cubic AuBiLaNa (F-43m, cubic) was studied in DFT-r2SCAN, where its a-axis lattice constant equals 7.625 Å, its crystal density equals 8.508 g/cm3 and its mean distance to the closest neighbouring atom equals 3.302 Å.
orthorhombic Ba₂CdF₆ (Immm, orthorhombic) was studied in DFT-r2SCAN, where its ε(0) equals 11.3.
Within DFT-r2SCAN, orthorhombic CoCuTiW (Pmmm, orthorhombic) ([001] axis strained uniaxially by +2%) (remark: without LO-TO splitting) is found to have a highest phonon wavenumber at q = 0 (without LO–TO splitting) of 330 1/cm.
monoclinic As₆Mg₄PV (Cm, monoclinic) was studied in B3PW91 (remark: doubtful), where its theoretical bandgap equals 0.89 eV.
When unstrained Ga0.25Al0.75As (alloy, F-43m) is measured, the band gap is 2.0 eV (300 K, indirect, Schottky barrier photoresponse). Within DFT-PBEsol, GaAl3As4 (P3m1) (on the lattice of InAl3As4) is found to have a theoretical bandgap of 0.80 eV.
Ba4Li3AgAs4 (Imm2) was studied in PET-OMat-S+D3(BJ) (machine-learned potential), where its lowest zone-center optical phonon frequency (negative if imaginary) equals 65.97 1/cm.
Within DFT-PBEsol, calcite-type gallium borate ([0001] axis strained uniaxially by +1.6%) (remark: without LO-TO splitting) is found to have a highest phonon wavenumber at q = 0 (without LO–TO splitting) of 1231 1/cm.
orthorhombic Cs₂InSb (Amm2, orthorhombic) was studied in DFT-PBEsol, where its theoretical direct band gap equals 0.202 eV.
monoclinic Se₂Te₂VZr (P2/m, monoclinic) was studied in rVV10, where its enthalpy of formation equals -0.73 eV atom⁻¹.
Within DD-RSH-CAM, MgSnP2 (I-42d) (+1.2% uniaxial strain along [110]) is found to have a theoretical bandgap of 2.08 eV.
Measurements on PuCl3 (P63/m) find a volume of 24.99 Å³/atom (diffraction). Within SOGGA, hexagonal plutonium trichloride (P6₃/m, hexagonal) is found to have a volume per atom of 23.3 Å³/atom.
TiMoCu2Ge4 (P4mm) was studied in r2SCAN-L, where its mean density of states in a window of roughly ±0.2 eV centred on EF equals 0.315 states/eV per atom.
Within Stillinger-Weber (force field), monoclinic CdHgSe₄Zn₂ (Cm, monoclinic) ([100] axis strained uniaxially by +2%) is found to have a strain energy of 2.396 meV/atom and a uniaxial stress (+ tensile, − compressive) of 1.530 GPa.
rhombohedral HgS₄Te₂Zn₅ (R3, rhombohedral) was studied in PET-OMAD-S (machine-learned potential) (remark: without LO-TO splitting), where its highest phonon wavenumber at q = 0 (without LO–TO splitting) equals 315 1/cm.
Within r2SCAN+rVV10, BeAg2TiS4 (I-42m) (-2% uniaxial strain along [100]) is found to have a strain energy of 0.875 meV/atom and a uniaxial stress (+ tensile, − compressive) of -0.681 GPa.
tetragonal Hg₄SeTe₃ (P-4m2, tetragonal) was studied in PET-MAD-S 1.6 (machine-learned potential) (remark: without LO-TO splitting), where its highest phonon wavenumber at q = 0 (without LO–TO splitting) equals 143 1/cm.